Computed values

orthorhombic Au2 Ta1 [Immm, no. 71] | r2SCAN meta-GGA | calculated band gap Eg 0.0 eV
tetragonal Ag1 Au1 [P4/nmm, no. 129] | phonons alone in PBEsol, at 300 K | 300 K mean free path of conduction electrons 38.9 nm
monoclinic Al3 Mg1 N6 Sc1 Si1 [P21, no. 4] | HSE06 hybrid DFT | calculated band gap Eg 3.7 eV
cubic As1 O6 Sc3 [I213, no. 199] | r²SCAN+D4 | crystal density 4.17 g cm⁻³ | formation energy with respect to competing phases 106 meV per atom
rhombohedral CGT [R-3, no. 148] | r²SCAN+rVV10 | maximum local moment m_max 3.20 Bohr magnetons | Js 0.25 T | energy gain of the FM state over the most stable alternative spin configuration 2 meV per magnetic atom [expt.: ordered moment = 3 μB (layered van der Waals crystal, ferromagnetic, single crystal, for Cr, 10 K, magnetization), saturation moment per atom = 0.6 μB (layered van der Waals honeycomb, single crystal, 2 K, isothermal magnetization)]
orthorhombic Al1 La1 [Cmcm, no. 63] | r²SCAN+rVV10 | mean atomic volume 26 Å^3/atom
trigonal Al2 Ge1 S4 [P-3m1, no. 164] | r²SCAN+rVV10 | electron effective mass for density of states calculations 1.21 m_0 | minimum directional electron effective mass 0.41 m_0 | electron effective mass in the heaviest direction 0.69 m_0 | splitting between the lowest and next conduction bands at the conduction band minimum 0.15 eV | valence-band DOS effective mass 6.92 m_0 | hole effective mass in the lightest direction 0.95 m_0
orthorhombic Ca1 Nb1 O1 Sb3 Sr2 [Pnma, no. 62] | r2SCAN meta-GGA | crystal density 4.55 g cm⁻³ | formation energy with respect to competing phases 75 meV per atom | energy of cohesion 4.23 eV per atom
CuBS2 [I-42d] | r2SCAN meta-GGA | ⟨mh*⟩ (r²SCAN) 0.95 m_0 | electron effective mass for density of states calculations 0.47 m_0 | minimum directional electron effective mass 0.38 m_0 | electron effective mass in the heaviest direction 0.78 m_0 | splitting between the lowest and next conduction bands at the conduction band minimum 1.21 eV | valence-band DOS effective mass 0.92 m_0
Li2ZrF6 [P-31m] | r²SCAN+rVV10 (remark: without LO-TO splitting) | top zone-centre optical mode 584 cm^-1
orthorhombic Ac1 Ga1 H1 [Cmcm, no. 63] | r2SCAN meta-GGA | mean atomic volume 22 Å^3/atom
trigonal Cu8 Li15 Sn6 [P-3, no. 147] | r2SCAN meta-GGA | hyperbolic bandwidth 0.00 eV | CIE 1976 a,b chroma 20 | CIELAB lightness 76 | CIELAB a* -13 | CIELAB b* 16 | minimum plasma frequency over polarization directions 2.29 eV